PBEsol+DMFT at 600 K, paramagnetic run on MnTi3N4 [Pm-3m], double counting: following, kelvin: 600 finished: DMFT-calculated electronic gap of the paramagnet = 0.0 eV, maximum single-axis long-lived local moment of the paramagnetic phase from DMFT = 3.8 μ_B, largest instantaneous local magnetic moment along one axis from DMFT = 3.95 μ_B
r2SCAN+rVV10 run on CrLiP2Se6 [C2] finished: calculated smallest direct gap = 1.57 eV
HSE06+D3 run on Li4NbSe2Cl3 [R3m] finished: calculated smallest direct gap = 1.82 eV, energy relative to competing phases = 13 meV/atom
GGA-PBE run on SnScLi [F-43m] finished: net magnetization = 0.00 Bohr magnetons per atom
r2SCAN meta-GGA run on ScNbAl4 [F-43m] finished: net magnetization = 0.00 Bohr magnetons per atom
r2SCAN+U+rVV10 run on MoLiRb2Cl6 [R-3m] finished: maximum atomic magnetic moment μ_max = 2.13 μ_B, magnetic polarization J = 0.00 T, magnetic energy difference ΔE = E_other − EFM (lowest-energy other order) = -2 meV per magnetic atom
r2SCAN+U run on GaCsO2 [Fmm2] finished: crystal density = 4.43 g cm⁻³
r2SCAN meta-GGA run on Be2ZrP2 [P63/mmc] finished: enthalpy of formation = -0.72 eV atom⁻¹
GGA-PBE run on Ga3Ni9Ti4 [Pm-3m] finished: crystal density = 7.65 g cm⁻³, energy relative to competing phases = 51 meV/atom, E_coh = 4.96 eV atom⁻¹, density of states at the Fermi level = 0.94 per eV per atom
r2SCAN+U run on PdFeTeO6 [P312] finished: maximum atomic magnetic moment μ_max = 3.55 μ_B, magnetic polarization J = 0.00 T, magnetic energy difference ΔE = E_other − EFM (lowest-energy other order) = -2 meV per magnetic atom
HSE06 hybrid DFT run on TmRb3F6 [Fm-3m] (remark: 4f levels left out) finished: calculated E_gap = 7.95 eV
r2SCAN meta-GGA run on IrRhGd2 [Fm-3m] finished: enthalpy of formation = -0.79 eV atom⁻¹
r2SCAN meta-GGA run on Mo3VO6 [R3] finished: net magnetization = 0.00 Bohr magnetons per atom
GGA-PBEsol run on MnKF4 [P21/c] finished: maximum atomic magnetic moment μ_max = 3.11 μ_B, magnetic polarization J = 0.53 T, magnetic energy difference ΔE = E_other − EFM (lowest-energy other order) = 1 meV per magnetic atom; vs measured: MnKF4 (phase not stated): ordered moment 3.06 μB (for Mn, 1.6 K, neutron powder diffraction)
r2SCAN+U run on Co2Pr4O9 [P2] finished: crystal density = 7.26 g cm⁻³, energy relative to competing phases = 75 meV/atom
r2SCAN meta-GGA run on PdLa4O7 [C2/m] finished: mean atomic volume = 15.5 Å³ per atom; vs measured: volume 15.51 Å³/atom (diffraction)
r2SCAN meta-GGA run on Li3Zn2B3O8 [Cm] finished: enthalpy of formation = -2.29 eV atom⁻¹
r2SCAN+U run on Pd2NiF9 [P321] finished: net magnetization = 0.08 Bohr magnetons per atom
r2SCAN meta-GGA run on GeSi4O10 [P4/mcc] finished: enthalpy of formation = -2.74 eV atom⁻¹
r2SCAN+rVV10 run on K2Tl8Se5 [I422] finished: bulk elastic modulus = 21 GPa
r2SCAN+rVV10 run on Be2NI [P-421m] finished: net magnetization = 0.00 Bohr magnetons per atom
r2SCANh run on Lu2ZnHfO6 [Cmc21] finished: calculated smallest direct gap = 5.00 eV, calculated energy gap including spin-orbit interaction = 4.99 eV, crystal density = 9.61 g cm⁻³, energy relative to competing phases = 34 meV/atom
r2SCAN meta-GGA run on UAs2 [P4/nmm] finished: maximum atomic magnetic moment μ_max = 1.91 μ_B, magnetic polarization J = 0.00 T, absolute value of the spin polarization at EF = 0.0 %, magnetic energy difference ΔE = E_other − EFM (lowest-energy other order) = -52 meV per magnetic atom; vs measured: ordered moment 1.6 μB (for U, 4.2 K)
r2SCAN meta-GGA run on PbB2O3F2 [P31m] finished: mean atomic volume = 10.5 Å³ per atom